Computed values

DFT (PBEsol) run on GaAs, at 4 GPa finished: lattice parameter a = 5.565 angstrom, crystallographic density Dx = 5.573 g/cm3, ⟨dNN⟩ = 2.410 angstrom, minimum first-shell distance around As = 2.410 angstrom, longest As–neighbour distance in the first coordination sphere = 2.410 angstrom, ΔV/V0 = -4.948 %; vs observed: GaAs (F-43m) at ambient pressure: density = 5.32 g/cm³ (semi-insulating); GaAs (zincblende, F-43m) at ambient pressure: a = 5.653 Å (table headed low temperature)
DFT (PBEsol) run on CsCl-type LiAg (Pm-3m) finished: lattice parameter a = 3.104 angstrom, crystallographic density Dx = 6.373 g/cm3, ⟨dNN⟩ = 2.688 angstrom; vs observed: a = 3.168 Å (X-ray diffraction), density = 5.99 g/cm³ (CsCl type)
DFT (PBEsol) run on wurtzite AlN (P63mc), at 10 GPa finished: lattice parameter a = 3.071 angstrom, unit-cell parameter c = 4.897 angstrom, crystallographic density Dx = 3.405 g/cm3, ⟨dNN⟩ = 1.863 angstrom, minimum first-shell distance around N = 1.863 angstrom, longest N–neighbour distance in the first coordination sphere = 1.876 angstrom; vs observed: AlN (cph, P63mc) at ambient pressure: a = 3.11, c = 4.965 Å; AlN (hexagonal, P63mc) at ambient pressure: density = 3.2 g/cm³
DFT (PBEsol) run on rock-salt BaS, at 1.5 GPa finished: lattice parameter a = 6.268 angstrom, crystallographic density Dx = 4.569 g/cm3, ⟨dNN⟩ = 3.134 angstrom, minimum first-shell distance around Ba = 3.134 angstrom, longest Ba–neighbour distance in the first coordination sphere = 3.134 angstrom, ΔV/V0 = -2.954 %; vs observed: BaS (Fm-3m) at ambient pressure: density = 4.2 g/cm³ (298 K); BaS (face-centered cubic, Fm-3m) at ambient pressure: a = 6.37 Å